According to r2SCAN, Sc4TlIn3Se8 [#166] has a V/N of 25.7 Å^3/atom.

At the r2SCAN+rVV10 level, Ca substituting for Na in NaH2I [P21/m] (25% Ca) shows a net spin magnetization integrated over the cell of 0.998 Bohr magnetons and a largest on-site spin moment of 0.269 Bohr magnetons.

According to r2SCAN, a Ca dopant on a Sn site (Ca(Sn)) in NiAs-type IrSn (Ca doping level: 6.25%) has an average DOS within approximately ±0.4 eV of the Fermi level of 0.417 states/eV per atom.

At the r2SCAN level, ordered Cs0.5Rb1.5PdH4 [#81] shows a G_Hill of 5.96 GPa, an aggregate Young's modulus Y (VRH) of 15.65 GPa, a ΔE_mix vs. P42/mnm Cs2PdH4 and P42/mnm Rb2PdH4 of 3.088 meV/atom, a Poisson's ratio (Voigt–Reuss–Hill average) of 0.313, a speed of sound (longitudinal, polycrystalline) of 2.574 km s⁻¹ and a vt (polycrystal) of 1.343 km s⁻¹.

According to HSE06, LaCoPoO6(11-20) surface [#149] (5.2 Å slab) has a largest on-site spin moment of 1.405 Bohr magnetons.

According to r2SCAN, ordered Cd0.25Hg0.75Se0.5Te0.5(11-20) surface [#160] (6.7 Å slab) has a specific surface energy of 0.21 J/m².

At the HISS level, a neutral vacancy on the Zn sublattice (V(Zn)) in Zr4ZnN3 [#194] (supercell size: 48 atoms) shows an average DOS within approximately ±0.4 eV of the Fermi level of 0.340 states/eV per atom.

According to MACE-MPA-0 (machine-learned potential), VRuCoGa [F-43m] (remark: without LO-TO splitting) has a highest Γ-point phonon frequency of 235 cm⁻¹.

According to r2SCAN, MgWO4 [#88] has a V/N of 10.9 Å^3/atom. Measurements on MgWO4 (P2/c) find a volume of 11.00 Å³/atom (diffraction).

At the rVV10 level, a Sn dopant on a Cr site (Sn(Cr)) in C15 NbCr2 (sublattice concentration 1/16) (remark: doubtful: it includes the strain energy of another functional's geometry) shows a substitution energy of 0.68 eV.

At the PBEsol level, ScPdAu4(010) surface [#12] (17.3 Å slab) shows a specific surface energy of 1.36 J/m².

According to rVV10, AsSe2 [#12] has an enthalpy of formation of -0.05 eV atom⁻¹.

At the HSE12s level, a film, in (001) orientation, of Ta2W3 (around 8 Å thick, {100} surface in the parent cubic setting) shows a WF of 4.05 eV.

According to MS-PBEl, Ba3NbTi2O9 [#164] has an average DOS within approximately ±0.4 eV of the Fermi level of 0.204 states/eV per atom.

According to HSE06, a Mg dopant on a Cu site (Mg(Cu)) (next to 3 Ga and 6 La) in LaCuGa [#157] (sublattice concentration 1/18) has an average DOS within approximately ±0.4 eV of the Fermi level of 0.503 states/eV per atom.

At the PBEsol level, Ca2LaY [#99] shows a bulk modulus B0 of 25 GPa.